Computed values

## Al [Fm-3m]
DFT (PBEsol) results
density of states within about 0.2 eV of the Fermi level: 0.399 states/eV per atom
mean Fermi velocity: 14.97 10⁵ m/s
shear modulus (Hill average): 32.83 GPa
Young's modulus (Hill average): 86.98 GPa
elastic constant C11: 119.7 GPa
elastic constant C44: 36.77 GPa
experiment: shear modulus = 25.5 GPa (polycrystal, 293 K), Young's modulus = 68.9 GPa (fcc, 298 K), C11 = 106.8 GPa (single crystal, 300 K), C44 = 28 GPa (fcc)

## cubic TiSrO₃ [Pm3̄m], at 4 GPa
rigid-ion Morse (force field) results
volume: 11.8 Å³ per atom
experiment: TiSrO3 (Pm-3m) at ambient pressure: volume = 11.91 Å³/atom (diffraction)

## AlFeBi₂O₆ [I4/m]
LAK results
net magnetic moment: 0.10 μB per atom

## ZrAl4Nb3N8 [R3m], at 10 GPa
CHGNet 0.3.0 (machine-learned potential) results
volume: 9.5 Å³ per atom

## ScSn2BiO6 [Amm2]
DFT (r2SCAN) results
volume: 14.9 Å³ per atom

## MoWO₆ [P4/n], +1.5% biaxial strain in the (001) plane, other dimensions held
DFT (PBE) results
energy relative to the unstrained cell: 1.710 meV/atom
mean in-plane stress, positive in tension: 2.517 GPa

## Zn₃Ag₃Si₂ [Pmm2]
DFT (r2SCAN) results
calculated band gap: 0.00 eV

## CdI2-type MgI₂ [P3̄m1], +2.4% biaxial strain in the (0001) plane
vdW-DF2 results
volume: 37.4 Å³ per atom
experiment: unstrained MgI2 (P-3m1): volume = 34.18 Å³/atom (150 K, diffraction)